alpha-SnO in P4/nmm, +3% biaxial strain in the (001) plane, other dimensions held; PBE+D3(BJ) (remark: without LO-TO splitting); top optical phonon 396 cm-1
rhombohedral Ga2 Se1 Te1 in R3m, #160, under biaxial strain of +1% in the (0001) plane; DFT-LDA (remark: without LO-TO splitting); top optical phonon 298 cm-1
tetragonal Au1 Nb1 in P4/mmm, #123; MACE-MPA-0 (machine-learned potential) (remark: without LO-TO splitting); top optical phonon 129 cm-1
rhombohedral Hg5 S1 Te4 in R3m, #160; PET-MAD-S 1.6 (machine-learned potential) (remark: without LO-TO splitting); top optical phonon 237 cm-1
tetragonal H1 P1 Sr2 in P4/mmm, #123; GGA-PBE (remark: without LO-TO splitting); top optical phonon 832 cm-1
rhombohedral Hf1 La2 O6 Pb1 in R3̄, #148; SevenNet-l3i5 (machine-learned potential) (remark: without LO-TO splitting); top optical phonon 623 cm-1
CuPt-ordered In₂PAs, under biaxial strain of -1% in the (0001) plane; GGA-PBE (remark: without LO-TO splitting); top optical phonon 292 cm-1
orthorhombic CaCl2 in Pnnm; r2SCAN+D4 (remark: without LO-TO splitting); top optical phonon 254 cm-1
orthorhombic Co1 Cu2 Ni1 in Imm2, #44; SevenNet-0 (machine-learned potential) (remark: without LO-TO splitting); top optical phonon 258 cm-1
rock-salt LuSe in Fm-3m; PBE+D3(BJ) (remark: without LO-TO splitting); top optical phonon 199 cm-1
hexagonal-diamond Ge, under biaxial strain of -2% in the (0001) plane; PET-OMat-S (machine-learned potential) (remark: without LO-TO splitting); top optical phonon 290 cm-1; vs experiment: unstrained Ge (4-layer polytype, P63/mmc): highest zone-centre phonon = 299 cm⁻¹ (powder, Raman)
monoclinic Co2 Ge1 Si1 in P2₁, #4, under uniaxial strain of -1.2% in the [001] direction; r²SCAN (remark: without LO-TO splitting); top optical phonon 429 cm-1
W4Mo in R-3m, +2% biaxial strain in the (0001) plane, other dimensions held; EAM (force field) (remark: without LO-TO splitting); top optical phonon 240 cm-1
trigonal Ge5 Si3 in P3m1, #156; CHGNet 0.3.0 (machine-learned potential) (remark: without LO-TO splitting); top optical phonon 339 cm-1
trigonal Al3 As1 Sb2 in P3m1, #156; GGA-PBE (remark: without LO-TO splitting); top optical phonon 344 cm-1
trigonal Mg2 S1 Se1 in P3m1, #156; GGA-PBE (remark: without LO-TO splitting); top optical phonon 323 cm-1